{"compound": "C54 Si2Ti", "system": "+1.2% [100] uniaxial strain", "method": "r²SCAN", "remark": "without LO-TO splitting", "top optical phonon [cm-1]": 435}
{"compound": "Br5Cs2ITi", "space_group": "I4mm, #107", "method": "GGA-PBEsol", "remark": "doubtful", "mean electronic relative permittivity": 4.469, "long-wavelength refractive index (mean over directions)": 2.114}
{"compound": "KGeO6I", "space_group": "P312", "method": "r2SCAN+D3(BJ)", "energy of formation [eV/atom]": -1.2}
{"compound": "MnTe", "space_group": "Cmc21", "system": "-2.4% biaxial strain in the (100) plane", "experimental value": "unstrained MnTe (P63/mmc): volume = 24.89 Å³/atom (diffraction)", "method": "GGA-PBEsol", "volume [Å³/atom]": 28}
{"compound": "I3KRbTl", "space_group": "C2/c, #15", "method": "optB86b-vdW", "remark": "doubtful: it includes the strain energy of another functional's geometry", "energy of formation [eV/atom]": -1.5}
{"compound": "Be3MgSeTe3", "space_group": "R3m, #160", "system": "-1.6% [0001] uniaxial strain", "method": "GFN1-xTB (tight binding)", "volume [Å³/atom]": 22}
{"compound": "Mg2ScAg", "space_group": "P4mm", "method": "PET-OMat-S (machine-learned potential)", "volume [Å³/atom]": 21}
{"compound": "NaS2Y", "space_group": "R-3m, #166", "experimental value": "volume = 22.49 Å³/atom (302 K, diffraction)", "method": "PET-OMAD-S (machine-learned potential)", "volume [Å³/atom]": 22}
{"compound": "MoTi5", "space_group": "Cmmm, #65", "method": "r2SCAN+rVV10", "density of states within about 0.2 eV of the Fermi level [states/eV per atom]": 1.231}
{"compound": "AuCl3Na4", "space_group": "Pm-3m, #221", "method": "AM05", "energy of formation [eV/atom]": -1.3}
{"compound": "Mg3O8V2", "space_group": "R-3m, #166", "method": "r²SCAN", "lowest optical phonon at the zone centre (negative if imaginary) [cm⁻¹]": 177.9, "mean electronic relative permittivity": 3.471, "long-wavelength refractive index (mean over directions)": 1.863, "birefringence (extraordinary less ordinary index)": 0.039}
{"compound": "SnTa5", "space_group": "Cmmm, #65", "method": "HISS", "calculated band gap [eV]": 0.0}